DFT results

Calculations on monoclinic lithium zinc phosphate (LiZnPO4) (Cc) with HSEsol yield a lattice constant a of 17.163 Å, a lattice constant b of 9.696 Å, a lattice constant c of 17.041 Å and a cell angle β of 111.00 degrees.
With vdW-DF-cx, we obtain for Mn3Ta2O8 (I41/a) a lattice constant a of 11.201 Å and a lattice constant c of 9.770 Å. When Mn3Ta2O8 (I41/a) is measured, a = 11.273 Å (tetragonal anion-deficient fluorite-related, 300 K, powder neutron diffraction).
With PBE+D3, we obtain for AlB2-type terbium diboride a lattice constant a of 3.271 Å and a lattice constant c of 3.877 Å. In the lab, TbB2 (P6/mmm) shows a = 3.28, c = 3.86 Å (hexagonal).
Calculations on berthierite (FeSb2S4) (Pnma) with r2SCAN0 yield a lattice constant a of 11.732 Å, a lattice constant b of 3.747 Å and a lattice constant c of 14.660 Å. When it is measured, a = 11.401, b = 3.758, c = 14.148 Å (diffraction, on the paper's own axes).
Calculations on B3 magnesium sulfide with rVV10 yield a lattice constant a of 5.686 Å. Experiment gives it a = 5.62 Å (zincblende).
Calculations on AuCu3-type LaPd3 with r2SCAN+rVV10 yield a lattice constant a of 4.178 Å. In the lab, it shows a = 4.233 Å (ordered Cu3Au type).
With PBE0, we obtain for Cs2CdGe3Se8 (P212121) a lattice constant a of 7.835 Å, a lattice constant b of 13.736 Å and a lattice constant c of 17.970 Å. When it is measured, a = 7.705, b = 12.682, c = 17.821 Å (293 K, diffraction, on the paper's own axes).
Calculations on cubic gallium arsenide with revPBE+D3 yield a lattice constant a of 5.650 Å. Experiment gives it a = 5.653 Å (300 K).